Nb$_{3}$V$_{2}$Cr (Cmmm), +1.2% biaxial strain in the (001) plane
functional: DFT-r2SCAN
average volume per atom: 15.5 A^3/atom

CuI (C2/m)
functional: PBEsol+D3(BJ)-ATM
remark: without LO-TO splitting
maximum zone-center phonon frequency (no LO-TO splitting): 252 cm^-1
observed: CuI (F-43m): highest zone-centre phonon 133 cm⁻¹ (single crystal, 80 K, Raman)